Calculated properties

Within DFT-LDA, MgPb₃S₄ [C2/m] (+2% isotropic strain within the (001) plane) is found to have a calculated direct gap E_g,dir of 1.155 eV.
HgScAu [Cmcm] was studied in DFT-LDA (remark: doubtful: it includes the strain energy of another functional's geometry), where its formation energy equals -0.68 eV/atom.
Ba₂SrScO₆ [Fm-3m] (external pressure of 4 GPa) was studied in r²SCAN+rVV10, where its D(E) averaged from about 0.2 eV below to about 0.2 eV above E_F equals 1.474 states/eV per atom.
ilmenite cadmium metastannate (uniaxial ε_[11-20] = +2%, ε_⊥ = 0) was studied in HSE, where its calculated direct gap E_g,dir equals 2.757 eV, its energy relative to the unstrained structure equals 4.345 meV per atom and its uniaxial stress (+ tensile, − compressive) equals 5.318 GPa. Measurements on unstrained CdSnO3 (ilmenite, R-3) find a band gap of 3.07 eV.
Within r²SCAN, Sc₃VIr₄ [R-3m] is found to have a D(E) averaged from about 0.2 eV below to about 0.2 eV above E_F of 0.392 states/eV per atom, a degree of spin polarisation around E_F of 66.99 % and a maximum local spin moment of 1.776 μ_B.
Co₄FePtNi₁₂ [P-1] (+2% uniaxial strain parallel to [100]) was studied in HSE, where its D(E) averaged from about 0.4 eV below to about 0.4 eV above E_F equals 0.261 states/eV per atom, its degree of spin polarisation around E_F equals -20.25 % and its maximum local spin moment equals 3.349 μ_B.
Within HSE, Ta₃VCo₂ [Fmm2] is found to have a calculated bandgap of 0.00 eV.
Within Stillinger-Weber (force field), Hg₃Zn₃S₄Se₂ [P3m1] is found to have an isotropic shear modulus μ (Hill approximation) of 27.01 GPa, an E_VRH of 72.32 GPa, an elastic constant C11 of 110.5 GPa, an elastic constant C12 of 56.45 GPa, an elastic constant C13 of 54.02 GPa and an elastic constant C33 of 122.2 GPa.
Within r²SCAN+D3(BJ), C2N2Se [Cmce] (at 8 GPa) is found to have a mean atomic volume of 15.0 Å³/atom. As measured, C2N2Se (Pbca) at ambient pressure has a volume of 20.38 Å³/atom (diffraction).
Within MACE-MPA-0 (machine-learned potential), LaNi₄Pb [Cmmm] is found to have an isotropic shear modulus μ (Hill approximation) of 40.76 GPa, an E_VRH of 108.1 GPa, a Poisson's ratio (Voigt–Reuss–Hill average) of 0.326, an aggregate compressional wave velocity V_P of 4.061 km/s, a shear sound speed (polycrystalline) of 2.062 km/s and an elastic-constant Debye temperature T_D of 268.8 K.
K7Li5Sb4O16 [P2] was studied in HSE (remark: doubtful), where its directionally averaged hole effective mass (harmonic mean) equals 4.154 m₀.
TiRu₂MoN₄ [P-3m1] (external pressure of 3 GPa) was studied in GGA-PBEsol, where its D(E) averaged from about 0.2 eV below to about 0.2 eV above E_F equals 0.769 states/eV per atom.
Within DFT-LDA, Cs₂KVBr₆ [Fm-3m] (collinear AFM, moments changing sign from one (111) plane to the next) (remark: doubtful: the average over energy may be far from the value at the Fermi level itself, and can even change the other way) is found to have a D(E) averaged from about 0.4 eV below to about 0.4 eV above E_F of 0.417 states/eV per atom.
Within GGA-PBEsol, V₂Fe₂PtNi₃ [I4mm] is found to have a shear sound speed (polycrystalline) of 3.173 km/s and an elastic-constant Debye temperature T_D of 464.6 K.
AgOF [C2/m] was studied in DFT-LDA, where its D(E) averaged from about 0.2 eV below to about 0.2 eV above E_F equals 0.750 states/eV per atom.
Within GGA-PBEsol, Ag2CaSiS4 [Pmn21] (+1.5% biaxial strain in the (001) plane) is found to have an onset energy of strong light absorption (abs. coeff. 10/μm) of 3.015 eV, a power reflection coefficient at 589 nm of 23.24 %, an index of refraction at 589 nm of 2.861, an Im(ñ) at 589 nm of 0.016, an index of refraction at 193 nm of 1.989 and an Im(ñ) at 193 nm of 1.465.
Within r²SCAN, Zn2OCl2 [Fddd] (+1.5% uniaxial strain along [001], other dimensions held) is found to have an electron effective mass of 0.32 m₀.
Within r²SCAN, MnFeAu4Zn2 [P4/mmm] is found to have a unit-cell parameter a of 4.352 angstrom, a lattice parameter c of 6.646 angstrom, a ρ_calc of 13.58 g cm⁻³ and an avg. NN distance r_NN of 2.727 angstrom.
Within HSE, WSnSe4 [Cm] is found to have a D(E) averaged from about 0.2 eV below to about 0.2 eV above E_F of 0.274 states/eV per atom.
Within SCAN+rVV10, Mg2ZrAu2Ga2 [R-3m] is found to have a D(E) averaged from about 0.2 eV below to about 0.2 eV above E_F of 0.371 states/eV per atom.
LaRuC₂ [P4₁] was studied in vdW-DF, where its D(E) averaged from about 0.4 eV below to about 0.4 eV above E_F equals 0.543 states/eV per atom.
Hg₅SSeTe₃ [R3m] (+1.6% isotropic strain within the (0001) plane) was studied in r²SCAN, where its unit-cell parameter a equals 4.584 angstrom, its lattice parameter c equals 54.49 angstrom, its ρ_calc equals 7.518 g cm⁻³, its avg. NN distance r_NN equals 2.728 angstrom, its minimum distance from Te to its nearest neighbors equals 2.823 angstrom and its longest Te bond length in the first coordination shell equals 2.846 angstrom.
UAu2B2C [I4/mmm] was studied in MACE-MPA-0 (machine-learned potential), where its isotropic shear modulus μ (Hill approximation) equals 43.66 GPa, its E_VRH equals 120.5 GPa, its highest Gamma-point phonon wavenumber of the calculated cell equals 1404 cm^-1 and its Poisson's ratio (Voigt–Reuss–Hill average) equals 0.380.
CF₃I [Cmce] (external pressure of 1.5 GPa) was studied in HSE06+D3(BJ), where its electron effective mass equals 5.56 m₀.
Within r²SCAN+rVV10, CrV₃P₄ [Pm] (-1% isotropic strain within the (001) plane) (remark: doubtful: the average over energy may be far from the value at the Fermi level itself, and can even change the other way) is found to have a D(E) averaged from about 0.2 eV below to about 0.2 eV above E_F of 0.510 states/eV per atom.
Within r²SCAN+D3(BJ)-ATM+SOC, AuGaF₅ [P4/n] (remark: doubtful: it includes the strain energy of another functional's geometry) is found to have a formation energy of -1.90 eV/atom.
Within SevenNet-0 (machine-learned potential), Na₂Nb₂SeS₅ [Cm] is found to have a lowest ω_opt(Γ) (< 0 if imaginary) of 36.77 cm^-1.
Within GGA-PBEsol, Sr₃CaNi₄O₈ [Pm] is found to have a D(E) averaged from about 0.4 eV below to about 0.4 eV above E_F of 0.465 states/eV per atom, a degree of spin polarisation around E_F of -38.26 % and a maximum local spin moment of 1.108 μ_B.
Within r²SCAN, Hf₄ZrMn₅ [P4/mmm] (spin-restricted) is found to have a D(E) averaged from about 0.4 eV below to about 0.4 eV above E_F of 1.450 states/eV per atom.
Ba3Ge2Si2 [Immm] (at 3 GPa) was studied in r²SCAN, where its unit-cell parameter a equals 4.090 angstrom, its unit-cell edge length b equals 4.993 angstrom, its lattice parameter c equals 18.88 angstrom, its ρ_calc equals 5.285 g cm⁻³, its avg. NN distance r_NN equals 2.831 angstrom and its minimum distance from Si to its nearest neighbors equals 2.379 angstrom.
Within PET-OMAD-S (machine-learned potential), TiNiCu₂ [P2₁/m] (-0.5% isotropic strain within the (001) plane) is found to have an energy relative to the unstrained structure of 0.527 meV per atom and a mean biaxial stress (tension positive) of -1.395 GPa.
Rb₅AgAs₂ [R-3m] was studied in PBEsol+D3(BJ), where its mean atomic volume equals 32.6 Å³/atom.